Formula & Space group & Case & Method & Remark & Result & lab value \\
\hline
PbCdSeTe & P3m1 & - & MACE-MPA-0 (machine-learned potential) & without LO-TO splitting & highest-frequency Γ mode without LO–TO splitting 140 cm^-1 & - \\
IrCo$_{2}$NiGe$_{4}$ & P4/mmm & - & PET-OMat-S (machine-learned potential) & without LO-TO splitting & highest-frequency Γ mode without LO–TO splitting 223 cm^-1 & - \\
Sn2FeTaO6 & Fm-3m & - & PBE & not the ground state & highest spin moment of any atom 3.901 μB & - \\
NbZrTaO$_{6}$ & P3m1 & - & MACE-MPA-0 (machine-learned potential) & - & formation enthalpy -2.82 eV/atom & - \\
TaNbC2 & P-6m2 & at 3 GPa & PBEsol & - & V/N 10.9 Å3/atom & - \\
InI & Cmcm & - & PBEsol & - & lowest Γ-point phonon frequency excluding acoustic modes (imaginary reported as negative) 23.57 cm^-1 & - \\
InGa2Al3N6 & Cm & - & HSE06+D3(BJ)-ATM & - & calculated minimum direct band gap 3.244 eV & - \\
La$_{2}$Ni$_{2}$In & P4/mbm & +2.25% shear, axes [100] and [001] & PBEsol & - & average DOS within approximately ±0.2 eV of the Fermi level 0.654 states/eV per atom; strain energy E$_{s}$ 1.398 meV atom⁻¹; σ$_{shear}$ 0.923 GPa & - \\
ScTaAl$_{2}$ & Pmn2$_{1}$ & - & PBEsol & - & a 3.769 angstrom; cell parameter along the b axis 7.461 angstrom; c-axis lattice parameter 5.222 angstrom; mass density 6.329 g/cm³; mean nearest-neighbour distance 2.637 angstrom; distance from tantalum to the closest atom in its first coordination shell 2.680 angstrom & - \\
strontium zirconate & Imma & +3.6% shear, axes [010] and [001] & PBEsol & - & strain energy E$_{s}$ 4.287 meV atom⁻¹; σ$_{shear}$ 2.790 GPa & - \\
θ-alumina & - & +0.8% [010] uniaxial strain & BLYP+D3(BJ) & - & directionally averaged hole effective mass (harmonic mean) 3.711 m₀ & - \\
Ga$_{4}$PAs$_{3}$ & I$\bar{4}$2m & - & r2SCAN & - & mass density 5.027 g/cm³; mean nearest-neighbour distance 2.402 angstrom; a 5.610 angstrom; c-axis lattice parameter 11.22 angstrom; mean Ga-site bond distance (CN = 4) 2.430 angstrom & - \\
Sn$_{3}$PO$_{4}$F$_{3}$ & R3 & +1.6% [1$\bar{1}$00] uniaxial strain & PBE & doubtful & average electron effective mass 0.83 m₀ & - \\
zinc blende gallium phosphide & - & - & PBE & - & V/N 21.0 Å3/atom & volume 20.24 Å³/atom (diffraction) \\
HfNi$_{6}$Ge$_{3}$Si$_{3}$ & P$\bar{6}$m2 & - & PBE & - & average DOS within approximately ±0.4 eV of the Fermi level 0.556 states/eV per atom & - \\
PbSiC$_{2}$ & P6$_{3}$mc & - & PET-MAD-S 1.6 (machine-learned potential) & - & C44 74.74 GPa & - \\
In$_{2}$Ga$_{2}$AlSb$_{5}$ & R3m & -0.75% (0001) biaxial strain & MACE-MPA-0+D3(BJ) (machine-learned potential) & - & V/N 30.7 Å3/atom & - \\
titanium orthosilicate & I$\bar{4}$ & - & PBE+U & - & lowest Γ-point phonon frequency excluding acoustic modes (imaginary reported as negative) 83.39 cm^-1 & - \\
BeHg$_{3}$S$_{3}$Se & R3m & - & RPBE & - & formation enthalpy -0.33 eV/atom & - \\
thallium & P6$_{3}$/mmc & -1% (0001) biaxial strain & PET-OMAD-S (machine-learned potential) & - & strain energy E$_{s}$ 0.850 meV atom⁻¹; mean in-plane normal stress in the tension-positive convention -0.491 GPa & - \\
IrCo & Pm & -1% (010) biaxial strain & PBE & - & longest Co bond length in the first coordination shell 2.704 angstrom; out-of-plane strain normal to (010) 0.569 % & - \\
Hf3TiO8 & P-4m2 & on the lattice of Hf3ZrO8 & PBE & - & calculated electronic band gap 2.17 eV & - \\
ScAlGeO & R$\bar{3}$m & - & PBEsol & - & V/N 16.0 Å3/atom & - \\
In$_{2}$AlP$_{3}$ & P$\bar{3}$m1 & - & PBE & - & V/N 19.6 Å3/atom & - \\
FeMn$_{2}$SnO$_{6}$ & R3 & - & r2SCAN+rVV10 & not the ground state & average DOS within approximately ±0.2 eV of the Fermi level 0.648 states/eV per atom; DOS spin polarization near E$_{F}$ -30.28 %; highest spin moment of any atom 4.491 μB & - \\
CoAl$_{2}$ & P$\bar{3}$m1 & - & PBEsol & - & ħω_p,c 6.454 eV; ⟨ρλ⟩ (orientational average) 8.674 10⁻¹⁶ Ω m²; product of resistivity and electron mean free path in the ab plane 9.354 10⁻¹⁶ Ω m²; ρλ figure of merit for c-axis transport 7.573 10⁻¹⁶ Ω m² & - \\
LuCoGe$_{3}$ & Cmmm & - & PBE & - & net magnetization 0.00 μB per atom & - \\
GeSiCSn & R3m & +2% [0001] uniaxial strain & PBEsol & - & mean ε$_{trans}$ -0.290 % & - \\
Zr4CN & P2/c & - & SevenNet-0 (machine-learned potential) & - & bulk modulus K 156 GPa & - \\
Pb$_{5}$GeS$_{4}$Se$_{2}$ & C2/m & - & SevenNet-l3i5 (machine-learned potential) & without LO-TO splitting & highest-frequency Γ mode without LO–TO splitting 214 cm^-1 & - \\
Bi3AlO6 & R3 & -3% biaxial strain in the (0001) plane & PBE & - & calculated minimum direct band gap 2.698 eV & - \\
hexagonal close-packed lithium & - & - & PBE & - & average DOS within approximately ±0.2 eV of the Fermi level 0.493 states/eV per atom; Fermi-surface average of v$_{F}$ 7.638 10⁵ m/s; intraband plasma frequency ω$_{p}$ (isotropic average) 6.531 eV; ω$_{p}$ (basal plane) 6.531 eV; ħω_p,c 6.533 eV; ⟨ρλ⟩ (orientational average) 9.530 10⁻¹⁶ Ω m² & Li (Im-3m): plasma energy 6.4 eV (Drude fit to optical data), plasma energy 6.4 eV (by fitting optical data) \\